Simulation summary

## AlSiY, (110)-oriented film, about 7 Å thick, orientation given in the ordered crystal's axes, with indium in place of the outermost aluminum
HSE06 results
vacuum work function: 3.96 eV

## CoTe₂(100) slab (C2/m), slab thickness = 9.6 Å
r2SCAN+rVV10 results
calculated electronic band gap: 0.00 eV
experiment: bulk CoTe2 (Pnnm): band gap 0 eV (a metal, no gap)

## Y5W2S12 (C2/m)
r2SCAN results
mean W–neighbor distance (6 nearest neighbors): 2.417 Å

## PtS₆SnTi (R3)
mTASK results
effective mass of electrons: 1.40 m_0

## HfS₁₂Sn₂Ti₂Zr (P1)
rev-vdW-DF2 results
mean Zr–neighbor distance (6 nearest neighbors): 2.564 Å

## BaO₆Sr₅(010) slab (C2/m), slab thickness = 16.5 Å
HSE06 results
calculated direct band gap: 2.751 eV

## AlAu (Pnma), Zn_Al, Zn doping level: 6.25%
N12 results
near-Fermi-level density of states (DOS, window half-width ≈ 0.4 eV): 0.243 states/eV per atom

## ZrIr5 (P2/m)
PBEsol results
bulk modulus B: 318 GPa

## F₆HfV (Fm-3m), Cr_V, 1 in every 4 substituted
HSE06 results
remark: doubtful
calculated largest energy gap near the Fermi level: 3.422 eV

## B₂C₂Ca (I4/mcm)
PET-OMat-S (machine-learned potential) results
elastic stiffness c44: 48.11 GPa
Poisson's ratio (Voigt–Reuss–Hill average): 0.223
polycrystalline longitudinal elastic wave velocity vl: 9.563 km s⁻¹
polycrystalline shear wave velocity: 5.708 km s⁻¹
Debye temperature (elastic): 853.6 K

## Ge2Se3 (R-3m)
PBEsol results
near-Fermi-level density of states (DOS, window half-width ≈ 0.4 eV): 0.452 states/eV per atom

## Ti5AlSb2 (I4/mcm), (101) surface, 9.2 Å film
vdW-DF-cx results
near-Fermi-level density of states (DOS, window half-width ≈ 0.2 eV): 1.220 states/eV per atom

## Al₅As₅InP (P3m1), neutral Vac_In, 48-site supercell, all Δμ = 0 relative to the elemental phases
PBEsol results
remark: doubtful
E_f: 2.57 eV

## Al₃As₂GaN₂ (Pm), Zn_Al (site 1 of 3), 1 in every 12 substituted
r2SCAN+D3(BJ) results
remark: doubtful
near-Fermi-level density of states (DOS, window half-width ≈ 0.4 eV): 0.110 states/eV per atom

## Mg3Cd2BeS3Te3 (Cm)
r2SCAN results
effective mass of electrons: 0.24 m_0

## scheelite F₄LiY
SevenNet-l3i5 (machine-learned potential) results
E_f: -3.79 eV atom⁻¹